strontium magnesium fluoride (P2$_1$, monoclinic), structure relaxed at the r²SCAN level | r2SCANh | calculated band gap: 8.76 eV
CaTa4O11 (P6322) | HSEsol | formation energy: -3.13 eV per atom
rhodium germanide (Pnma, orthorhombic) | rev-vdW-DF2 | volume: 15.3 Å³ per atom [lab value: volume = 15.01 Å³/atom (diffraction)]
Cs2Ba3(P2O7)2 (P212121) | r2SCAN meta-GGA | volume: 17.8 Å³ per atom [lab value: volume = 17.60 Å³/atom (296 K, diffraction)]